Computed values

DFT-PBE gives CrO2 [Pnma] (moments aligned ferromagnetically) an average volume per atom of 11 Å³ per atom. Experimentally, CrO2 (P42/mnm) has a volume of 9.50 Å³/atom (diffraction).
PBE+D3(BJ) gives W3NbS4Te4 [P3m1] (-1.2% biaxial strain parallel to (0001)) an average volume per atom of 20 Å³ per atom.
DFT-PBE predicts that α-Si3N4 [P31c] (-0.5% biaxial strain parallel to (0001)) has an average volume per atom of 11 Å³ per atom. In experiments on unstrained Si3N4 (P31c), the volume is 10.49 Å³/atom (diffraction).
DFT-PBE gives Tl3AsSe2S [Cm] an average volume per atom of 31 Å³ per atom.
PET-OMAD-S (machine-learned potential) predicts that pyrochlore Sb2Pb2O7 (+2% strain applied along the [110] axis) has an average volume per atom of 14 Å³ per atom. Experimentally, unstrained Sb2Pb2O7 (Fd-3m) has a volume of 12.78 Å³/atom (diffraction).
DFT-PBE predicts that TaNbC2 [P-6m2] (+1.5% biaxial strain in the (0001) plane) has an average volume per atom of 12 Å³ per atom.
MACE-MPA-0 (machine-learned potential) predicts that Y2CoGa8 [P4/mmm] has an average volume per atom of 18 Å³ per atom.
DFT-PBEsol gives rutile-type ZrO2 [P4_2/mnm] an average volume per atom of 13 Å³ per atom. Measurements on ZrO2 (P21/c) find a volume of 11.70 Å³/atom (diffraction).